DFT results

Within MACE-MPA-0 (machine-learned potential), cubic spinel ZnIn$_2$O$_4$ is found to have an atomic volume of 13 Å^3/atom.

Within HSE, Sc2AsPO8 in I-4m2 is found to have a computed E$_g$ (direct) of 5.782 eV.

Within mBJ, Cd3SSeTe in P3m1 is found to have a conduction-band effective mass of 0.19 m₀.

Within GGA-PBE, a 2D sheet of CdSiCl$_6$ is found to have a mean 2D Young's modulus of 16.36 N/m.

Ca$_3$CS in Pm$\bar{3}$m was studied in rSCAN, where its computed band gap E$_g$ equals 0.0 eV.

YFeCu in Imma was studied in GGA-PBEsol, where its electronic DOS in a window of about ±0.2 eV centered on the Fermi energy equals 1.188 states/eV per atom, its near-E$_F$ spin polarization equals -51.15 % and its maximum site-projected spin moment equals 1.761 Bohr magnetons.

Sc$_3$InAlN$_5$ in Imm2 (+1.5% biaxial strain in the (001) plane) was studied in GGA-PBE, where its lattice parameter a equals 3.214 Å, its b lattice parameter equals 4.590 Å, its lattice constant c equals 15.65 Å, its density ρ equals 4.988 g/cm3, its average nearest-neighbor distance equals 2.193 Å and its minimum first-shell distance around In equals 2.276 Å.

Within PET-MAD-S 1.6 (machine-learned potential), PbMg$_4$S$_5$ in I4/mmm (remark: without LO-TO splitting) is found to have a highest optical phonon frequency at Γ of 355 1/cm.

Within revPBE, a 2D sheet of ZrPtS$_2$Se$_2$ (+3% uniaxial strain in its plane, at right angles to a shortest lattice vector, other dimensions held) (remark: doubtful) is found to have an ionization potential (IP) of 5.3 eV.

SnGe2O6 in C2 was studied in rigid-ion Morse (force field), where its atomic volume equals 18 Å^3/atom.

ZrNb4VN6 in P3m1 (at 8 GPa) was studied in GGA-PBEsol, where its lattice parameter a equals 3.064 Å, its lattice constant c equals 14.93 Å, its density ρ equals 8.181 g/cm3, its average nearest-neighbor distance equals 2.147 Å, its minimum first-shell distance around Nb equals 2.164 Å and its longest Nb bond length in the first coordination shell equals 2.183 Å.

delta-TaN in Fm$\bar{3}$m was studied in LAK, where its isotropic Poisson ratio (VRH) equals 0.357, its longitudinal wave velocity of the polycrystalline aggregate equals 5.646 km s⁻¹, its aggregate shear-wave velocity V$_S$ equals 2.660 km s⁻¹ and its elastic Debye temperature θ$_D$ equals 401.6 K.

Within MEAM (force field), AlN in Fm-3m (+2% biaxial strain in the (111) plane, other dimensions held) is found to have an energy relative to the unstrained structure of 14.51 meV/atom and an average in-plane stress (tensile positive) of 12.80 GPa.

Ag$_3$Cu$_3$Sn$_2$ in Pmm2 (-1.5% biaxial strain in the (100) plane) was studied in r²SCAN, where its electronic DOS in a window of about ±0.2 eV centered on the Fermi energy equals 0.236 states/eV per atom and its average in-plane stress (tensile positive) equals -2.019 GPa.

RbKSn$_2$O$_3$ in R$\bar{3}$m (+1% biaxial strain in the (0001) plane, other dimensions held) was studied in GGA-PBEsol, where its wavenumber of the lowest-lying optical phonon at the Brillouin zone centre (negative if imaginary) equals -37.27 1/cm.

Na$_3$SbS$_4$ in I$\bar{4}$3m (-1% uniaxial strain along [111]) was studied in rev-vdW-DF2 (remark: doubtful: the differences between the cells may be largely numerical noise or rounding), where its atomic volume equals 23 Å^3/atom. Experimentally, unstrained Na3SbS4 (P-421c) has a volume of 23.39 Å³/atom (diffraction).

GaYN$_2$ in P4/mmm was studied in GGA-PBE, where its atomic volume equals 13 Å^3/atom.

Within BLYP, Sr$_2$TiNbO$_6$ in I4/m is found to have an E$_f$ of -3.1 eV/atom.

Within r²SCAN, a sheet of MoSeTe (+2% biaxial strain in its plane) is found to have a computed E$_g$ (direct) of 1.291 eV.

Na4SrS2F2 in P4/mmm was studied in PBE+D3(BJ), where its E$_f$ equals -1.8 eV/atom.

Si$_5$C$_3$Ge$_2$ in R3m (at 5 GPa) was studied in GFN1-xTB (tight binding), where its computed band gap E$_g$ equals 0.0 eV.

Within rigid-ion Morse (force field), Zn2SnSiO6 in R3 (remark: without LO-TO splitting) is found to have a highest optical phonon frequency at Γ of 835 1/cm.

Within GGA-PBE, Ni$_2$InSb in Fm$\bar{3}$m (at 2 GPa) is found to have an electronic DOS in a window of about ±0.2 eV centered on the Fermi energy of 0.510 states/eV per atom and a Fermi velocity averaged over the Fermi surface of 4.691 10⁵ m/s.

Within PET-MAD-S 1.6 (machine-learned potential), Cs$_2$CuBiF$_6$ in P4/mmm is found to have an incompressibility of 36 GPa.

V4Pb4O13 in P1 was studied in PBE+U, where its lattice parameter a equals 7.189 Å, its b lattice parameter equals 7.293 Å and its lattice constant c equals 7.300 Å.

kalsilite KAlSiO$_4$ in P31c (-2% biaxial strain in the (0001) plane) was studied in HSE06@PBE, where its computed E$_g$ (direct) equals 6.471 eV.

HfTe$_2$ in P$\bar{3}$m1 (at 8 GPa) was studied in DFT-LDA, where its atomic volume equals 24 Å^3/atom.

In$_5$Sn in R32 was studied in GGA-PBEsol, where its density ρ equals 7.426 g/cm3, its average nearest-neighbor distance equals 3.299 Å, its lattice parameter a equals 5.747 Å, its lattice constant c equals 16.25 Å and its avg. NN distance at the In site (12 neighbors) equals 3.317 Å.

SnCdSeTe in Cm was studied in GGA-PBEsol, where its electronic DOS in a window of about ±0.2 eV centered on the Fermi energy equals 0.141 states/eV per atom.

Within GGA-PBEsol, LiCNS in P6$_3$mc is found to have an atomic volume of 20 Å^3/atom.

ZrO2 in Ccce (on the lattice of TiO2) was studied in PBE0, where its computed band gap E$_g$ equals 6.4 eV. Experimentally, ZrO2 (phase not stated) has a band gap of 5.8 eV (gate oxide).

AuSb$_2$ in Fm$\bar{3}$m was studied in GGA-PBE, where its density ρ equals 8.998 g/cm3, its average nearest-neighbor distance equals 2.978 Å, its lattice parameter a equals 6.876 Å and its avg. NN distance at the Sb site (4 neighbors) equals 2.978 Å. When AuSb2 (Fm-3m) is measured, a = 6.656 Å (diffraction). When AuSb2 (pyrite type, Pa-3) is measured, the density is 9.89 g/cm³ (X-ray density).